At the r2SCAN meta-GGA level, Cu2P [Fm-3m] shows an atomic volume of 13.5 Å^3/atom.
According to r2SCAN meta-GGA, HfSiC2 [R3m] has an atomic volume of 13.1 Å^3/atom.
At the SCAN+rVV10 level, YZn2Ge [P4/mmm] (ε_biax = +2.4% in the (001) plane) shows an atomic volume of 18.7 Å^3/atom.
At the HSE12s level, Pd2NiAl3 [P4/mmm] shows an atomic volume of 13.4 Å^3/atom.
According to mBEEF, Al3NAs2 [I-4m2] (-1.5% [110] uniaxial strain) has an atomic volume of 17.5 Å^3/atom.
At the HSE06 hybrid DFT level, Co4Ni3Pt3Cu2 [I4/mmm] shows an atomic volume of 13.0 Å^3/atom.
At the HSE12s level, Ti2SiC [R3m] shows an atomic volume of 12.6 Å^3/atom.
According to HSE06 hybrid DFT, CsNbCl6 [R-3] (at 8 GPa) has an atomic volume of 22.9 Å^3/atom.
According to DFT (PBEsol), γ′-TaCo3 (ε_biax = +0.75% in the (001) plane) has an atomic volume of 11.6 Å^3/atom. Measurements on unstrained TaCo3 (Pm-3m) find a volume of 12.36 Å³/atom (diffraction).
According to r2SCAN meta-GGA, Sc3PtCu2 [P2/m] has an atomic volume of 17.2 Å^3/atom.
According to r2SCAN meta-GGA, SbScF6 [R-3] has an atomic volume of 16.9 Å^3/atom.
According to PET-OMat-S (machine-learned potential), CuHg2GaTe3S [Cm] has an atomic volume of 29.7 Å^3/atom.
At the r2SCAN meta-GGA level, In4AlAs3Sb2 [Cm] shows an atomic volume of 29.7 Å^3/atom.
According to r2SCAN meta-GGA, BaHSCl [P6_3mc] has an atomic volume of 26.4 Å^3/atom.
At the HSE06 hybrid DFT level, HgTa2O6 [Imm2] shows an atomic volume of 13.0 Å^3/atom.
According to HSE06+D3, SiF4 (silicon(IV) fluoride) [I-43m] (remark: doubtful: two programs disagree under rev-vdW-DF2) has an atomic volume of 16.0 Å^3/atom. In the lab, it shows a volume of 15.83 Å³/atom (diffraction).